DFT results

* TaN (space group P63/mmc), -1.5% biaxial strain in the (0001) plane: AM05 cell volume per atom 10.3 A^3/atom; vs measured: unstrained TaN (P63/mmc): volume = 9.89 Å³/atom (diffraction)
* Nb2CaPbO6 (space group P4/mmm): DFT (PBE) cell volume per atom 13.4 A^3/atom
* rutile-type NiF2: CHGNet 0.3.0 (machine-learned potential) (remark: not the ground state) cell volume per atom 11.5 A^3/atom; vs measured: volume = 11.11 Å³/atom (diffraction)
* L12 Ni3Ge (space group Pm-3m), at 8 GPa: DFT (PBEsol) (remark: without LO-TO splitting) maximum zone-center phonon frequency (no LO-TO splitting) 320 cm⁻¹